Computed values

| compound | space group | system | functional | remark | result | lab value |
|---|---|---|---|---|---|---|
| face-centered cubic ruthenium (3 1 1) | - | 6.9 Å thick layer | optB88-vdW | doubtful: it includes the strain energy of another functional's geometry | surface energy 3.1 J/m² | - |
| Pd2Pt2Cd8Mg3Zn | Fmm2 | - | PET-OMAD-S (machine-learned potential) | - | shear modulus (Hill average) 35.00 GPa; Young's modulus (Hill average) 93.80 GPa; highest zone-centre vibration of the computed cell 299.4 cm⁻¹; energy of mixing from PdPtCd4Zn2 and PdPtCd4Mg2 in the Pmm2 structure -3.747 meV/atom | - |
| Nb2O5 | - | neutral Nb vacancy (5-fold site) in a sheet, 28-atom cell | DFT (r2SCAN) | doubtful | electron affinity 9.0 eV | - |
| rock-salt tin monoselenide (0 0 1) | Fm-3m | 9.0 Å thick layer | SCAN | - | ionization potential 4.2 eV | SnSe (orthorhombic (GeS-type, Pnma)): ionisation energy = 4.92 eV ((100) face, XPS secondary cut-off) |
| CoNiSi4 | P4/mmm | neutral Ni vacancy, under -2% of biaxial strain in the (001) plane, 24-atom cell | RPBE | - | density of states within about 0.4 eV of the Fermi level 0.241 states/eV per atom | - |
| indium gallium aluminum antimonide In2Ga2AlSb5 | C2 | Si dopant on a Ga site (site 2 of 2), substitution level 1/6 | PET-OMat-S (machine-learned potential) | - | substitution energy 1.0 eV | - |
| Pt-Au compound Pt3Au | C2/c | (0 0 1)-oriented surface, 6.9 Å thick layer | MACE-MPA-0 (machine-learned potential) | - | surface energy 1.3 J/m² | - |
| WSTe | Pm | sheet, 2 layers | vdW-DF-cx | doubtful | work function 4.0 eV | - |
| delafossite copper indium oxide | R-3m | - | PBE+D3 | - | volume 14 Å³ per atom | volume = 13.60 Å³/atom (diffraction) |
| orthorhombic barium metaplumbate | - | - | LAK | - | energy of formation -2.0 eV per atom | - |
| YZnPO (11-20) | R-3m | 3.8 Å thick layer | DFT (PBEsol) | - | surface energy 1.0 J/m² | - |
| bismuth bromide | C2/m | - | PBE+D3(BJ) | - | energy of formation -1.0 eV per atom | BiBr3 (P21/c): formation enthalpy = -63 kcal/mol (298 K) |
| cobalt nickel silicide Co2NiSi6 | P-3m1 | (11-20)-oriented surface, 7.5 Å thick layer | DFT-LDA | - | density of states within about 0.2 eV of the Fermi level 0.515 states/eV per atom | - |
| Al7P2As5 | R3m | Ge substituting for As (site 4 of 5), 1 in 15 | DFT (r2SCAN) | - | lattice constant a 3.971 Å; lattice constant c 68.40 Å; mean distance from the doped site to its 4 nearest neighbours 2.451 Å; change in volume per atom 0.258 % | - |
| potassium sodium chloride KNa4Cl5 | C2/m | neutral O interstitial, pure-element reservoirs, 30-atom supercell | DFT (PBE) | doubtful: it relaxed to a cell whose proportions differ from the given one's by over 8% | defect formation energy 1.1 eV | - |
| In4Al4P4SbAs3 | Cm | - | DFT (PBEsol) | - | mean electron mass 0.08 electron masses | - |